Computed values

We ran PET-MAD-S 1.6 (machine-learned potential) on K3AgZn2Se4 (potassium silver zinc selenide) [Cm] and found that its volume is 27.4 Å^3/atom.

We ran PET-OMat-S (machine-learned potential) on LiScAuAl [F-43m] (remark: without LO-TO splitting) and found that its maximum zone-center phonon frequency (no LO-TO splitting) is 363 cm^-1.

When Al2O3 [P63/mmc] is calculated with MACE-MPA-0 (machine-learned potential), the formation energy is -3.08 eV atom⁻¹. Measurements on Al2O3 (α, R-3c) find a formation enthalpy of -1675.7 kJ/mol.

We ran r2SCAN+D3(BJ) on CuAsS2 [Pnma] and found that its conduction-band effective mass is 0.42 m_e.

When Li2InBS4 [I-4] is calculated with MACE-MPA-0+D3(BJ) (machine-learned potential) (remark: without LO-TO splitting), the maximum zone-center phonon frequency (no LO-TO splitting) is 589 cm^-1.

When Ga3AlAsSb2P [Pm] is calculated with HSE06 hybrid DFT, the formation energy is -0.37 eV atom⁻¹.

When ScTiP2 (scandium titanium phosphide) [I41/amd] is calculated with PET-OMAD-S (machine-learned potential), the frequency of the lowest Γ-point optical mode (negative values denote imaginary frequencies) is 142.6 cm^-1.

When Mg4HgO5 (magnesium mercury oxide) [I4/m] is calculated with r2SCAN meta-GGA (remark: without LO-TO splitting), the maximum zone-center phonon frequency (no LO-TO splitting) is 621 cm^-1.

We ran DFT (PBEsol) on the Ru-Cu-Al compound Ru2CuAl3 [P4/mmm] and found that its D(E) averaged from about 0.2 eV below to about 0.2 eV above E_F is 0.371 states/eV per atom, its VRH shear modulus G is 102.9 GPa, its Hill-averaged Young's modulus is 259.6 GPa, its elastic constant C11 is 294.8 GPa, its elastic constant C12 is 133.7 GPa and its elastic constant C13 is 114.7 GPa.

We ran DFT (PBEsol) on the Sr-Ir-Cd compound Sr2IrCd [Cm] and found that its compression modulus is 25 GPa.

We ran PBEsol+SOC on AgMnCdAlO4 [I-4] and found that its net magnetic moment μ is 0.62 μB per atom.

We ran r2SCAN+D3(BJ) on SrCdAsI [R-3m] (+1% biaxial strain in the (0001) plane) and found that its lattice strain perpendicular to the (0001) planes is -0.692 %.

When the Mo-Co-Pt compound Mo2Co5Pt [Amm2] is calculated with DFT (PBEsol), the volume is 11.8 Å^3/atom.

When Mg3Sn2Se5 (magnesium tin selenide) [R-3m] is calculated with MACE-MPA-0 (machine-learned potential), the formation energy is -0.88 eV atom⁻¹.

When Ru4NiPt3P4 [P-43m] is calculated with SevenNet-0 (machine-learned potential), the isotropic aggregate V_P is 5.272 km s⁻¹, the polycrystalline transverse sound velocity is 2.074 km s⁻¹ and the Debye temperature from elastic constants is 287.4 K.

When Zr3Ru [Immm] is calculated with PET-MAD-S 1.6 (machine-learned potential) (remark: without LO-TO splitting), the maximum zone-center phonon frequency (no LO-TO splitting) is 219 cm^-1.

We ran HSE06 hybrid DFT on CaPtNiGa2 [I-4m2] and found that its compression modulus is 94 GPa.

When the V-Pd-Pt compound VPdPt2 [P4/mmm] is calculated with WC, the D(E) averaged from about 0.4 eV below to about 0.4 eV above E_F is 1.041 states/eV per atom, the spin polarisation near the Fermi level is 68.02 % and the largest single-site spin moment (m_max) is 1.351 μB.

We ran AFQMC on NaIF6 [R-3] and found that its cohesive energy is 2.778 eV atom⁻¹.

When Al3As2Sb [Imm2] is calculated with MACE-MPA-0+D3(BJ) (machine-learned potential) (remark: without LO-TO splitting), the maximum zone-center phonon frequency (no LO-TO splitting) is 343 cm^-1.

When Na2Ag2Cl3Br [P4/mmm] is calculated with DFT (PBEsol), the ε_s is 12.4.

When CdZn3Se2STe [Cm] is calculated with PET-OMAD-S (machine-learned potential), the compression modulus is 56 GPa.

We ran LDA (VWN) on AuAgSn [Imm2] and found that its theoretical E_g is 0.00 eV.

We ran HSEsol on Ba2SnGe (barium tin germanide) [Amm2] ((001) in-plane biaxial strain of +2.25%) and found that its D(E) averaged from about 0.2 eV below to about 0.2 eV above E_F is 0.234 states/eV per atom, its Fermi velocity averaged over the Fermi surface is 3.048 10⁵ m/s, its E(ε) − E(0) is 6.753 meV/atom and its direction-averaged in-plane stress σ_ip (positive for tension) is 1.315 GPa.

When Sc2AlN3 (scandium aluminum nitride) [P21/m] is calculated with r2SCAN meta-GGA, the volume is 10.4 Å^3/atom.

We ran HLE16 on NaCd2InSe2S2 [Fmm2] and found that its conduction-band effective mass is 0.30 m_e.

When Rb2SBr6 [Fm-3m] is calculated with PBEsol+D3 (remark: doubtful), the hole conductivity effective mass (directional harmonic mean) is 0.870 m_e.

We ran MACE-MPA-0+D3(BJ) (machine-learned potential) on cadmoselite (CdSe) and found that its volume is 29.0 Å^3/atom. As measured, CdSe (P63mc) has a volume of 28.05 Å³/atom (diffraction).

We ran BEEF-vdW on K2AgLiTeSe [I212121] (remark: doubtful) and found that its hole conductivity effective mass (directional harmonic mean) is 0.489 m_e.

We ran HSE06 hybrid DFT on the Zn-Hf-Bi compound ZnHfBi [P4/nmm] and found that its theoretical E_g is 0.00 eV.

We ran MACE-MPA-0+D3(BJ) (machine-learned potential) on Sr3Bi2Se6 (strontium bismuth selenide) [R-3m] (-1% uniaxial strain parallel to [1-100]) and found that its volume is 29.2 Å^3/atom.

When Ga4AlAsSb4 [R3m] is calculated with r2SCAN meta-GGA, the formation energy is -0.26 eV atom⁻¹.